{"formula": "Zn₃BeO₄", "sg": "Pmn2₁, No. 31", "xc": "DFT-HSE06", "theoretical least direct gap [eV]": 3.47, "density [g/cm³]": 5.37, "energy above competing phases [meV/atom]": 30}
{"formula": "SrAu5Hg", "sg": "I-4m2", "xc": "DFT-r2SCAN", "adsorption energy of COOH by r2SCAN [eV]": -1.42, "adsorption energy of HCOO by r2SCAN [eV]": -2.23, "adsorption energy of COOH less that of HCOO by r2SCAN [eV]": 0.816}
{"formula": "LaIrGe", "sg": "I4₁md, No. 109", "xc": "DFT-r2SCAN", "shear modulus [GPa]": 28, "Young's modulus [GPa]": 78}
{"formula": "ScAg₄", "sg": "I4/m, No. 87", "case": "(310) face", "xc": "DFT-r2SCAN", "work function [eV]": 4.0}
{"formula": "NbCd8Zn7Si16P32", "sg": "C2", "xc": "DFT-r2SCAN", "largest atomic moment [μB]": 1.27, "magnetisation [T]": 0.03}
{"formula": "K2SnSb2Se6", "sg": "P-3", "xc": "r2SCAN+rVV10", "volume [Å³/atom]": 30}
{"formula": "Y₃Zr₂N₄", "sg": "P3̄m1, No. 164", "case": "(0001) face", "xc": "DFT-r2SCAN", "surface energy [J/m2]": 1.1}
{"formula": "Y2InSe", "sg": "R-3m", "xc": "r2SCAN+rVV10", "formation energy [eV/atom]": -1.3}
{"formula": "CaHfO₃", "sg": "R3̄, No. 148", "xc": "DFT-r2SCAN", "theoretical band gap [eV]": 5.7}
{"formula": "BaSr3Ti4O12", "sg": "Pmm2", "case": "(100) surface", "xc": "DFT-r2SCAN", "surface energy [J/m2]": 1.2}
{"formula": "ThRh2In", "sg": "P63/mmc", "xc": "DFT-r2SCAN", "elongation of the equilibrium shape": 1, "flatness of the equilibrium shape": 1.16, "share of the equilibrium shape on its main form of face [%]": 31, "mean surface energy of the equilibrium shape [J/m²]": 1.27, "formation energy of a 5 nm particle [eV per atom]": -0.602, "sphericity of the equilibrium shape": 0.97}
{"formula": "SrHg₂O₂Cl₂", "sg": "P2₁/c, No. 14", "xc": "an optimally tuned hybrid with spin-orbit coupling", "theoretical band gap [eV]": 3.5}
{"formula": "Zn₈Ti₇SnN₁₆", "sg": "P1, No. 1", "xc": "r2SCANh", "theoretical band gap [eV]": 3.6}
{"formula": "LiPdSb", "sg": "P63/mmc", "xc": "DFT-PBEsol", "shear modulus [GPa]": 17, "Young's modulus [GPa]": 49}
{"formula": "Pb₄Sn₁₁MoTe₁₆", "sg": "I4/mmm, No. 139", "xc": "r2SCAN+rVV10", "largest atomic moment [μB]": 2.06, "magnetisation [T]": 0.02}
{"formula": "MgGeAs₂", "sg": "I4̄2d, No. 122", "xc": "DFT-HSE06", "theoretical least direct gap [eV]": 1.51, "density [g/cm³]": 4.15, "energy above competing phases [meV/atom]": 8}
{"formula": "Ni₇PdSi₈", "sg": "P1̄, No. 2", "case": "(11̄1) face, non-spin-polarized", "xc": "DFT-r2SCAN", "surface energy [J/m2]": 1.7}
{"formula": "TiIrZn", "sg": "P3̄m1, No. 164", "case": "(112̄0) face", "xc": "DFT-r2SCAN", "work function [eV]": 4.4}
{"formula": "BaMgPF", "sg": "P4/nmm, No. 129", "xc": "PBE0", "theoretical band gap [eV]": 3.1}
{"formula": "Eu", "sg": "Cmme, No. 67", "case": "(011) face", "xc": "r2SCAN+rVV10", "surface energy [J/m2]": 0.6}
{"formula": "ZnGaAlO₄", "sg": "Imma, No. 74", "xc": "DFT-r2SCAN", "density [g/cm³]": 5.44, "energy above competing phases [meV/atom]": 8, "cohesive energy [eV/atom]": 5.20}
{"formula": "HfO2", "sg": "Pca21", "case": "(210) surface", "measured": "HfO2 (phase not stated): electron affinity 2.7 eV", "xc": "HSE06, as a correction to r2SCAN", "remark": "about 0.8 eV more on a face of like energy", "electron affinity by HSE06 [eV]": 1.65, "ionisation energy by HSE06 [eV]": 7.74}
{"formula": "Sr5O4", "sg": "I4/m", "case": "(100) surface", "xc": "DFT-r2SCAN", "surface energy [J/m2]": 0.5}
{"formula": "LaMgGa", "sg": "P6̄2m, No. 189", "xc": "DFT-r2SCAN", "energy of the cheapest swap of two unlike atoms [eV]": 1.02}
{"formula": "Sr4Ca11MgO16", "sg": "I4/mmm", "case": "(001) surface", "xc": "DFT-r2SCAN", "surface energy [J/m2]": 0.6}
{"formula": "ZnIn4P4S", "sg": "R3m", "case": "neutral S vacancy", "xc": "r2SCAN+rVV10", "change of the net moment by a vacancy [μB]": 0.00}
{"formula": "Co₂P₂O₇", "sg": "P2₁/c, No. 14", "measured": "volume 10.72 Å³/atom (293 K, diffraction)", "xc": "r2SCAN+U+rVV10", "volume [Å³/atom]": 11}
{"formula": "In₅As₃Se₃", "sg": "Cm, No. 8", "xc": "r2SCANh", "theoretical least direct gap [eV]": 1.22, "theoretical band gap with spin-orbit coupling [eV]": 1.15, "density [g/cm³]": 5.37, "energy above competing phases [meV/atom]": 5}
{"formula": "TiTaGe", "sg": "P4/nmm, No. 129", "xc": "DFT-r2SCAN", "volume [Å³/atom]": 17}
{"formula": "Dy₂Cu₂Sn", "sg": "P4/mbm, No. 127", "xc": "DFT-r2SCAN", "remark": "4f moments left out", "magnetic moment [μB/atom]": 0.0}
{"formula": "Sr₂FeWO₆", "sg": "P2₁/c, No. 14", "measured": "volume 12.57 Å³/atom (diffraction)", "xc": "DFT-HSE06", "volume [Å³/atom]": 13}
{"formula": "SmNiGa₄", "sg": "Cmcm, No. 63", "xc": "RPBE", "adsorption energy of N by RPBE [eV]": 0.05}